* Ir, at 10 GPa: PBE volume 14.0 Å³ per atom [experiment: Ir (Fm-3m) at ambient pressure: volume 14.15 Å³/atom (diffraction)]
* wurtzite BeO (space group P63mc), +1.6% biaxial strain in the (10-10) plane: MACE-MPA-0 (machine-learned potential) (remark: without LO-TO splitting) highest zone-center phonon frequency 845 cm⁻¹ [experiment: unstrained BeO (bromellite, P63mc): highest zone-centre phonon 1097 cm⁻¹ (Raman)]
* NbO6Pb2Sn (space group Fm-3m): PBE formation energy -1.59 eV per atom
* BaMg2Sb2 (space group Cmc21): PBEsol density 4.703 g/cm³, mean distance to the nearest neighbour 2.972 Å, lattice constant a 4.575 Å, lattice constant b 18.71 Å, lattice constant c 7.086 Å, mean distance from the Mg site to its first shell of neighbours 3.201 Å [experiment: BaMg2Sb2 (Al2CaSi2 type, P-3m1): density 4.47 g/cm³ (X-ray density)]
* SSeSn (space group P-3m1): PBE+D3(BJ) (remark: doubtful) static dielectric constant 18.4
* AlAsGaP (space group Pmm2): PBEsol lattice constant a 3.932 Å, lattice constant b 3.935 Å, lattice constant c 5.560 Å, density 3.910 g/cm³, mean distance to the nearest neighbour 2.394 Å, shortest distance from P to its first shell of neighbours 2.380 Å
* wurtzite AlP (space group P63mc), +1% uniaxial strain along [1-100]: BLYP volume 22.2 Å³ per atom
* Cd3Hg2S3Se2 (space group R3m), -1.5% biaxial strain in the (0001) plane: Stillinger-Weber (force field) volume 25.6 Å³ per atom